alpha-quartz SiO2 (P3221) by evGW0 from r2SCAN => minimum direct band gap (evGW0) 10.46 eV [experimental value: SiO2 (P42/mnm): optical gap = 8.75 eV (single crystal, 290 K, optical absorption threshold)]
Li2HgSn2F12 (No. 35) by evGW0 from r2SCAN => minimum direct band gap (evGW0) 7.75 eV